Calculated properties

Compound, Symmetry, Functional, Remark, Heat of formation [eV per atom], measured
B2 ScIr, No. 221, DFT-HSE06, -, -1.2, "formation enthalpy -180 kJ/mol, or -0.93 eV per atom (give or take 0.031, by direct synthesis calorimetry)"
olivine dicobalt silicate, -, RPBE, -, -1.4, formation enthalpy -1399 kJ/mol (298 K)
epsilon-Cu3Sn, Cmcm, "r²SCAN+rVV10, corrected for spin-orbit coupling", -, 0.0, Cu3Sn (ε): formation enthalpy -31 kJ/mol (298 K)
C15 ZrCo2, No. 227, optB86b-vdW, -, -0.4, "formation enthalpy -107 kJ/mol (298 K, direct synthesis calorimetry)"
ErPdBi, No. 216, r²SCAN+D3, -, -1.0, -
Cr5Si3, No. 140, BLYP, -, -0.1, formation enthalpy -50.5 kcal/mol (298 K)
dibismuth trimolybdenum dodecaoxide, No. 14, DFT-PBE, it relaxed far from the starting structure, -1.8, -
rock-salt LiCl, Fm-3m, vdW-DF-cx, -, -2.0, formation enthalpy -405.7 kJ/mol (298 K)
alpha-germanium(II) telluride, No. 160, SCAN, -, 0.0, formation enthalpy -7.8 kcal/mol (298 K)
L10 iron platinum, No. 123, DFT-PBE, -, -0.2, "formation enthalpy -45.9 kJ/mol, or -0.238 eV per atom (give or take 0.02)"
silver(I) iodate, No. 29, DFT-r2SCAN, -, -0.4, formation enthalpy -171.1 kJ/mol (298 K)
RbCuZrS3, No. 63, vdW-DF2, -, -1.4, -